First-principles data

Crystal & Space group & Case & Method & Remark & Result & observed \\
\hline
amorphous In-Ga-Zn-O (In:Ga:Zn = 2:2:1) & - & O atom (bonded to 4 In; 3.04 Å from the defect) at interstitial H (charge +1; as a hydroxyl; nearest metals Ga at 2.5 Å, Ga at 2.5 Å, In at 2.6 Å, Ga at 2.7 Å and In at 3.1 Å) & DFT-r2SCAN & not checked against measurements; a learned potential made the glass; without the cell's charged background, about 0.2 eV higher per unit of positive charge; with the core hole its sign may differ & initial-state O 1s binding-energy shift (relative to its element's mean in the defect-free film) 0.22 eV; initial-state O 1s binding-energy shift (relative to the same atom without the defect) 0.02 eV & - \\
T-phase (P42/nmc) HfO$_{2}$ (101) film with 6 layers of metal ions and vacuum on both sides & - & Miller indices based on a 3.6 × 3.6 × 5.2 Å unit cell, unpassivated, 1 Ca_Hf + 1 V_O per 45 Å² cell, Ca in the first subsurface cation layer & PBEsol on r2SCAN+rVV10 geometries & the same calculation in r2SCAN+rVV10 missed its lab check; the doped film is only metastable; the doped film is only metastable with the dopants in the middle & segregation energy from the film's middle (negative if favorable) -0.799 eV per Ca & - \\
anatase-phase TiO$_{2}$ doped with 1 Ti-site and 1 interstitial Zn per 8-formula-unit cell & - & most stable of the configurations tested, unstressed P1 structure, axes as in ideal anatase with a ≤ b, single-domain constant-strain values at 0 K & DFT (LDA) & the same calculation in r2SCAN+rVV10 missed its lab check; the cell is polar, so this may be a frozen ferroelectric's response & mean static permittivity 43.2; static permittivity along a 49.4; static permittivity along b 49.8; static permittivity along c 30.5 & - \\
adsorbed atomic Si on the Si/Ti-terminated surface of (001)-oriented C49 TiSi$_{2}$ & - & ideal bulk-truncated surface & RPBE & the same calculation in r2SCAN missed its lab check on pure metals' adatoms; this ideal face wouldn't be stable in equilibrium & migration barrier (along [100]) 0.48 eV; migration barrier counted from the lowest metastable state on its path (along [100]) 0.02 eV; migration barrier (across [100]) 1.54 eV; migration barrier counted from the lowest metastable state on its path (across [100]) 1.09 eV & - \\
SiHCl adsorbed on Si-terminated NbSi2(10-12) & - & - & rev-vdW-DF2 & - & shortest bond from adsorbate Si to surface Si 2.55 Å; shortest bond from adsorbate Si to surface Nb 2.56 Å; shortest bond from adsorbate H to surface Nb 1.90 Å; Si-H bond length within the adsorbate 1.75 Å; Si-Cl bond length within the adsorbate 2.08 Å & - \\
quartz (SiO$_{2}$) & P3$_{2}$21 & arsenic substitutional on silicon paired with an oxygen-site vacancy, total magnetic moment 1 μB for q = 0 and 0 μB for q = -1 & HSE06 + one-dimensional multiphonon theory & depends on where the coupling is taken; such values missed their lab check badly, and real capture can be far faster & direct multiphonon capture cross-section at 300 K (electron capture at charge 0) 2.1e-15 cm²; direct multiphonon capture cross-section at 150 K (electron capture at charge 0) 1.5e-15 cm²; direct multiphonon capture cross-section at 450 K (electron capture at charge 0) 3e-15 cm²; direct multiphonon capture coefficient at 300 K (electron capture at charge 0) 3.5e-08 cm³/s; activation energy of the capture cross-section near 300 K (electron capture at charge 0) 0.02 eV & - \\
rhombohedral Sb2Te3 & R-3m & F on Te's site, on the 3a site with 6 Sb neighbours at a mean 3.16 Å & DFT-HSE06 & an unsure finite-size correction; spin-orbit coupling matters here, and is left out; this method missed its lab check & transition level above valence band (+1/-1) 0.24 eV; transition level below conduction band (+1/-1) 0.19 eV & - \\
splitting of an adsorbed Si$_{2}$H$_{6}$ molecule into 2 SiH$_{3}$ adspecies on Co/Si-terminated CoSi(100) & - & - & r2SCAN+rVV10//rev-vdW-DF2 & not checked against measurements; the slab's lower magnetic state isn't used & reaction energy (each species adsorbed separately) -0.35 eV & - \\
beta-Si$_{3}$N$_{4}$ & - & carbon substitutional on silicon paired with interstitial hydrogen, charge 0, spin 1/2, about Cs symmetry, nucleus: N with 1 C at 1.44 Å and 2 Si at 1.77 Å, 1.44 Å from the atom with the most spin & DFT-HSE06 & this charge is never the stable one; the sign means little, as η is near 1 & quadrupole coupling eQVzz/h of ¹⁴N 2.99 MHz; field-gradient asymmetry η 1 & - \\
body-centered cubic Mg & - & after r2SCAN structural relaxation & LAK & the lattice has imaginary phonons at 295 K in one or more functionals & ballistic conductance per area (across the (001) plane) 0.790 ×10¹⁵ S/m²; ballistic conductance per area (across the (110) plane) 0.812 ×10¹⁵ S/m²; ballistic conductance per area (across the (111) plane) 0.821 ×10¹⁵ S/m² & - \\
aqueous In–N cleavage intermediate of In(OH)$_{2}$(H$_{2}$O)-NH$_{2}$ (cluster model for InN) with HCl as the attacking reagent & - & 3 further explicit waters, etchant at 1 mol/L, its parts already together, a path on which the metal first binds the new group; at this point: with the bond whole and a new group other than water on the metal & B3LYP-D4/C-PCM & - & In-N distance (bond to the leaving group) 2.290 Å; In-Cl distance (new bond) 2.438 Å; angle between the new bond and the bond to the leaving group 94 degrees & - \\
C-doped GaAs (F-43m, 3.4×10²⁰ cm⁻³, 1.56% of As sites substituted) & - & periodically repeated neutral dopants, lattice constants fixed at the undoped r2SCAN values, no SOC & TASK on r2SCAN geometries & not checked against measurements & shift on doping of the lowest level into which the conduction band edge splits -0.092 eV; spectral weight of the lowest level into which the conduction band edge splits 87 %; shift on doping of the second-lowest level into which the conduction band edge splits 0.281 eV; spectral weight of the second-lowest level into which the conduction band edge splits 10 % & - \\
gas-phase dissociative ionization e⁻ + AsH2(OtBu) → AsH(OtBu)⁺ + H + 2 e⁻ & - & - & CCSD(T)//ωB97X-D3(BJ) & not checked against measurements & thermochemical threshold energy at 0 K 10.41 eV & - \\
reaction Co(iPr-dad)2* → Co(iPr-dad)* + iPr-dad* on Si-terminated CoSi2(111) & - & iPr-dad: 1,4-diisopropyl-1,4-diazabutadiene & rev-vdW-DF2 & this method puts whole depositions too far uphill & reaction energy (each species adsorbed separately) -3.36 eV & - \\
Al1 Sb1 & - & nickel substitutional on aluminum, dopant-favourable growth limit, (Δμ_Ni, Δμ_Al) = (-0.86, -0.48) eV with respect to the elements & r2SCAN+rVV10 with HSE06 band edges & not checked against measurements & formation energy with Fermi level at valence band top (charge 0) 2.25 eV; formation energy with Fermi level at valence band top (charge -1) 2.84 eV; formation energy with Fermi level at valence band top (charge -2) 4.20 eV; formation energy with Fermi level at valence band top (charge -3) 6.30 eV; formation energy with Fermi level in mid gap 1.96 eV & - \\
Magnéli phase V$_{5}$O$_{9}$ & P$\bar{1}$ & - & rev-vdW-DF2 & not checked against measurements; open d shells are described poorly without a U & energy of formation -2.51 eV per atom & formation enthalpy -3393 kJ/mol, or -2.512 eV/atom (powder, 298.15 K, combustion calorimetry) \\